According to LDA, KAg$_2$PS$_4$ (I$\bar{4}$2m, No. 121) has an enthalpy of formation of -0.61 eV per atom. At the PBEsol level, CuZnO$_2$ (P3m1, No. 156) (remark: doubtful) shows an enthalpy of formation of -0.94 eV per atom. According to PBEsol, zirconium diselenide (P2$_1$/c, No. 14) has an enthalpy of formation of -1.28 eV per atom. According to PBE, HfMo$_2$N$_3$ (P$\bar{3}$m1, No. 164) has an enthalpy of formation of -0.64 eV per atom. According to SCAN, HfNbO4 (R-3m) (remark: doubtful: it includes the strain energy of another functional's geometry) has an enthalpy of formation of -3.13 eV per atom. At the MACE-MPA-0 (machine-learned potential) level, PbCd$_5$Se$_6$ (P3m1, No. 156) shows an enthalpy of formation of -0.59 eV per atom. At the PBEsol level, YGaSe$_2$H$_2$ (Pmm2, No. 25) shows an enthalpy of formation of -0.56 eV per atom. According to LDA, BiSbSeTe2 (R3m) (remark: doubtful: it includes the strain energy of another functional's geometry) has an enthalpy of formation of -0.22 eV per atom. According to PBEsol, ordered Sr$_{0.5}$Ca$_{0.5}$ZrO$_3$ (Cmmm, No. 65) (remark: doubtful: it includes the strain energy of another functional's geometry) has an enthalpy of formation of -3.33 eV per atom. According to PBE, Ni$_{12}$AsP$_2$ (Pm, No. 6) has an enthalpy of formation of -0.21 eV per atom. In the lab, SrHfO3 (Pnma) shows a formation enthalpy of -426.26 kcal/mol (298 K). According to MACE-MPA-0+D3(BJ) (machine-learned potential), strontium hafnate (P4/mbm, No. 127) has an enthalpy of formation of -3.64 eV per atom. Measurements on CrSi (P213) find a formation enthalpy of -15 kcal/mol (298 K). According to PBE, CrSi (P63/mmc) has an enthalpy of formation of 0.46 eV per atom. At the LDA level, SnGe3SSe3 (Pm) (remark: doubtful: it includes the strain energy of another functional's geometry) shows an enthalpy of formation of -0.28 eV per atom. According to vdW-DF-C09, AgNi$_3$Al$_4$ (P4/mmm, No. 123) (remark: doubtful: it includes the strain energy of another functional's geometry) has an enthalpy of formation of -0.50 eV per atom. At the LDA level, Ti$_2$N$_2$O (Cmc2$_1$, No. 36) (remark: doubtful: it includes the strain energy of another functional's geometry) shows an enthalpy of formation of -2.12 eV per atom. At the PBEsol level, Pd2Ni2GeSi3 (Pm) (remark: doubtful: it includes the strain energy of another functional's geometry) shows an enthalpy of formation of -0.51 eV per atom. At the PBEsol level, ordered Ga$_{0.5}$Al$_{0.5}$As$_{0.5}$Sb$_{0.5}$ (P3m1, No. 156) shows an enthalpy of formation of -0.22 eV per atom. According to PET-OMAD-S (machine-learned potential), PbSnSSe (R3m) has an enthalpy of formation of -0.49 eV per atom. According to PBEsol, an ultrathin sheet of MnGaAlSe$_4$ (remark: doubtful: it includes the strain energy of another functional's geometry) has an enthalpy of formation of -0.45 eV per atom. According to MACE-MPA-0 (machine-learned potential), ordered Ga$_{0.25}$Al$_{0.75}$N (Pmm2, No. 25) has an enthalpy of formation of -1.06 eV per atom. According to LDA, WSSe (P-6m2) (remark: doubtful: it includes the strain energy of another functional's geometry) has an enthalpy of formation of -0.81 eV per atom. In the lab, Mo3Ga (Pm-3n) shows a formation enthalpy of -0.172 eV/atom (powder, high-temperature direct synthesis calorimetry). At the PBE level, Mo$_3$Ga (Cmmm, No. 65) shows an enthalpy of formation of 0.01 eV per atom. At the PBEsol level, SiNiGe (P6$_3$/mmc, No. 194) shows an enthalpy of formation of 0.16 eV per atom. According to rSCAN, GdGa$_3$O$_6$ (Cm, No. 8) (remark: doubtful: it includes the strain energy of another functional's geometry) has an enthalpy of formation of -2.45 eV per atom.